Simulation summary

formula & symmetry & system & method & cell volume per atom [A^3/atom] & experiment \\
\hline
T2-Al$_{2}$MgC$_{2}$ & P-3m1, trigonal & - & r2SCAN & 11.3 & volume = 11.49 Å³/atom (298 K, diffraction) \\
alpha-trilithium hexahydroaluminate & - & - & r2SCAN & 8.7 & volume = 8.94 Å³/atom (diffraction) \\
Ti$_{4}$InSe$_{8}$ & R-3m, rhombohedral & - & r²SCAN+rVV10 & 23.9 & - \\
Mn$_{3}$B$_{2}$ & P4/mbm, tetragonal & - & r2SCAN & 8.8 & - \\
Mo$_{3}$Nb$_{8}$MnO$_{32}$ & P1, triclinic & - & r2SCAN & 13.9 & - \\
sodium triniobate & Ibam, orthorhombic & - & r2SCAN & 11.2 & volume = 11.08 Å³/atom (diffraction) \\
Y4CS3 & Cmmm & - & r²SCAN+rVV10 & 20.0 & - \\
Ca$_{5}$Sb$_{2}$Te$_{2}$ & Cmce, orthorhombic & - & HSE06 & 31.6 & - \\
Sc2SbS & R-3m & - & r2SCAN & 21.3 & - \\
sodium tellurate(VI) & Pbcn, orthorhombic & - & r2SCAN & 12.9 & volume = 13.22 Å³/atom (diffraction) \\
ThCCl & C2/m & - & r²SCAN+rVV10 & 21.7 & - \\
Ti4PN2 & Cmcm & - & r2SCAN & 11.8 & - \\
SnIrMg$_{2}$ & F-43m, cubic & - & r2SCAN & 17.3 & - \\
H$_{3}$O$_{7}$UV & P2$_{1}$/c, monoclinic & - & r²SCAN+rVV10 & 11.4 & - \\
V$_{4}$Zn$_{2}$O$_{9}$ & C2/c, monoclinic & - & r²SCAN+U & 10.3 & - \\
ScCu$_{3}$O$_{6}$ & C2/m, monoclinic & - & r2SCAN & 11.8 & - \\
Cu2BeSiS4 & I-42m & - & r²SCAN+rVV10 & 16.4 & - \\
CdHoCsTe$_{3}$ & Cmcm, orthorhombic & - & r²SCAN+rVV10 & 36.8 & volume = 36.72 Å³/atom (293 K, diffraction) \\
SnTi$_{3}$Dy$_{4}$O$_{14}$ & R-3m, rhombohedral & - & r2SCAN & 11.9 & - \\
CaBaGe & Pnma, orthorhombic & - & r2SCAN & 33.3 & - \\
IrMgSr$_{3}$O$_{6}$ & R-3c, rhombohedral & - & r2SCAN & 13.5 & - \\
ordered Ba$_{3}$Sn$_{0.125}$Ge$_{0.875}$O$_{5}$ & I-4m2, tetragonal & - & r²SCANh & 17.4 & - \\
SnIn$_{2}$ZnP$_{4}$ & I-4, tetragonal & - & HSE06 & 24.2 & - \\
ordered MnSb$_{0.25}$As$_{0.75}$ & P-6m2, hexagonal & - & r2SCAN & 18.5 & - \\
Ru$_{7}$Ta & P-6m2, hexagonal & - & PBEsol & 13.8 & - \\
ReCa$_{4}$N$_{4}$ & P-1, triclinic & - & r2SCAN & 15.3 & - \\
CaMg26Se27 & Fm-3m & - & r²SCANh & 20.6 & - \\
Nb$_{16}$S & P4/mmm, tetragonal & no spin & r2SCAN & 18.2 & - \\
GaZn$_{2}$KTe$_{4}$ & I-42m, tetragonal & - & HSE06 & 33.6 & - \\
PtMg$_{15}$S$_{16}$ & Im-3m, cubic & - & r²SCANh & 17.6 & - \\
ZrScN$_{2}$ & P4/mmm, tetragonal & - & PBEsol & 11.4 & - \\
URbCl$_{6}$ & R-3, rhombohedral & - & r²SCAN+rVV10 & 29.1 & - \\